Computed values

Compound; Space group; Case; Method; Atomic volume [Å³ per atom]; experimental value
Sc2O3; C2/m; no spin; r2SCAN; 12.0; Sc2O3 (Ia-3): volume 11.80 Å³/atom (diffraction)
In3Te; R-3m; -; r2SCAN+rVV10; 28.8; -
NdInO3; P63cm; -; r2SCAN+rVV10; 15.0; -
Ge2ON2; Cmc21; -; r2SCAN; 13.8; volume 13.68 Å³/atom (diffraction)
PdP2; Pa-3; -; r2SCAN; 15.8; -
La2MgPd; P4/mmm; -; r2SCAN; 28.1; -
La3Bi2Te3; P63/mcm; -; r2SCAN+rVV10; 33.0; -
CaAu2; Imma; -; PBEsol; 21.8; volume 21.88 Å³/atom (diffraction)
PtAu2S4; Fmmm; -; r2SCAN+rVV10; 26.8; -
Pr2MgSn4; Pnma; -; PBEsol; 26.8; -
CaTi3N4; R-3m; -; PBEsol; 10.2; -
PoSe3; P-3m1; -; optB86b-vdW; 27.4; -